| Crystal | Symmetry | Case | Functional | Remark | Result | experimental value |
|---|---|---|---|---|---|---|
| BiC2Nb | P3m1 | - | rev-vdW-DF2 | doubtful: it includes the strain energy of another functional's geometry | formation energy from the elements 0.79 eV atom⁻¹ | - |
| Ge2O6SnZr | P4/mmm | - | LDA | - | formation energy from the elements -1.87 eV atom⁻¹ | - |
| Ge2N2O | Cmc21 | - | SevenNet-0 (machine-learned potential) | - | volume 14.3 Å³ per atom | volume = 13.68 Å³/atom (diffraction) |
| GePt3Se4 | - | sheet | HSE06@PBE | doubtful: the step to a band edge, which was taken from another method's bands, may not hold here | calculated lowest direct bandgap 0.859 eV | - |
| LiO4PZn | I-4 | +2% uniaxial deformation along [001] | HSE06@PBE | - | calculated bandgap 6.16 eV | - |
| Al6N5P | P3m1 | - | PET-OMat-S (machine-learned potential) | - | Voigt–Reuss–Hill shear modulus 90.35 GPa; VRH Young's modulus 226.6 GPa; stiffness matrix element C11 263.8 GPa; stiffness matrix element C12 81.80 GPa; stiffness matrix element C13 96.11 GPa; stiffness matrix element C33 311.4 GPa | - |
| rock-salt MgO | - | -1.5% uniaxial deformation along [111] | rSCAN | - | hole effective mass (harmonic mean over directions) 0.879 mₑ | - |
| HfO6Pb2Ti | Pmm2 | +1% (100) biaxial strain, out-of-plane dimension fixed | PBEsol | - | mean NN distance 2.045 Å; distance from lead to the closest atom in its first coordination shell 2.489 Å; largest Pb–ligand distance in the first coordination shell 2.910 Å | - |
| Hg2STe | P-4m2 | +1.5% uniaxial deformation along [001] | PET-OMAD-S+D3(BJ) (machine-learned potential) | - | volume 28.8 Å³ per atom | - |
| NiRu3Si4 | Pm | under biaxial strain of -2.4% in the (100) plane | PET-OMat-S (machine-learned potential) | - | volume 13.0 Å³ per atom | - |
| BaO6SrTi2 | P4/mmm | - | PBEsol | - | formation energy from the elements -3.27 eV atom⁻¹ | - |
| HfMoO7Sr3 | I4mm | - | MACE-MPA-0 (machine-learned potential) | - | Voigt–Reuss–Hill shear modulus 62.73 GPa; VRH Young's modulus 162.0 GPa; stiffness matrix element C11 233.3 GPa; stiffness matrix element C12 67.02 GPa; stiffness matrix element C13 85.01 GPa; stiffness matrix element C33 222.6 GPa | - |
| AlAs4Ga3 | P3m1 | - | LDA | - | hole effective mass (harmonic mean over directions) 0.129 mₑ | - |
| CoFe2Pd | Pmmm | - | PBEsol | - | magnetic moment 1.83 μB per atom | - |
| HfMgZr2 | Pmm2 | at a pressure of 4 GPa | PBEsol | - | largest Zr–ligand distance in the first coordination shell 3.164 Å; relative volume change -4.363 % | - |
| Pb2ZrSnO6 | Pmm2 | - | PBE | - | calculated bandgap 2.18 eV | - |
| Co3Ge5Nd2 | Ibam | - | PBE | - | formation energy from the elements -0.58 eV atom⁻¹ | - |
| Hf3O8Sn | Amm2 | -0.75% uniaxial deformation along [001] | PBE | - | elastic strain energy 0.575 meV/atom; stress along the uniaxial loading direction (positive for tension) -1.811 GPa | - |
| AlB3N4 | Imm2 | at a pressure of 1.5 GPa | PBE+D3(BJ) | - | largest Al–ligand distance in the first coordination shell 1.697 Å; relative volume change -4.178 % | - |
| hexagonal Gd2O3 | P-3m1 | - | PBEsol | without LO-TO splitting | highest optical phonon frequency at Γ 473 cm⁻¹ | Gd2O3 (Ia-3): highest zone-centre phonon = 569 cm⁻¹ (powder, Raman) |
| hexagonal B2Ta | - | - | r²SCAN | - | average DOS within approximately ±0.2 eV of the Fermi level 0.332 states/eV per atom; mean Fermi speed 8.981 10⁵ m/s | - |
| Al2BaO6Zr | P4/mmm | - | LDA | - | m_e* 0.61 mₑ | - |
| AlAs2In2Sb | P3m1 | at a pressure of 3 GPa | B3LYP | - | calculated lowest direct bandgap 0.620 eV | - |
| AlGaP2S6 | - | sheet | PBEsol | - | ionisation energy 5.15 eV | - |
| Al2Ga3InP6 | P-4m2 | under biaxial strain of -3% in the (110) plane | GW (G0W0@PBE) | - | calculated bandgap 1.71 eV | - |
| NaO2 | P42/mnm | - | rSCAN | - | average DOS within approximately ±0.2 eV of the Fermi level 1.445 states/eV per atom | - |
| Ga2Ge2Se5 | P-3m1 | - | rev-vdW-DF2 | - | mass density 5.641 g/cc; mean NN distance 2.655 Å; unit-cell edge length a 3.835 Å; c 15.71 Å; average distance from the Se site to the atoms in its nearest-neighbour shell 2.729 Å | - |
| B12PbSi | P4/mmm | - | PBE | doubtful | hole effective mass (harmonic mean over directions) 0.386 mₑ | - |
| BrIn2Ni3P | R3m | - | PET-OMat-S (machine-learned potential) | - | formation energy from the elements -0.24 eV atom⁻¹ | - |
| FeSi | P6/mmm | - | PBE | - | volume 13.0 Å³ per atom | - |
| Cs3CuCrO4 | Amm2 | - | PBE+U | - | unit-cell edge length a 11.34 Å; unit-cell edge length b 6.617 Å; c 10.57 Å | - |
| IrCo2Ag | P4/mmm | on the lattice of TaCo2Ag | PBE | - | c-axis unscreened plasma energy 6.271 eV; ⟨ρλ⟩ (orientational average) 6.862 10⁻¹⁶ Ω m²; bulk resistivity × MFP, basal plane 7.148 10⁻¹⁶ Ω m²; ρλ figure of merit for c-axis transport 6.354 10⁻¹⁶ Ω m² | - |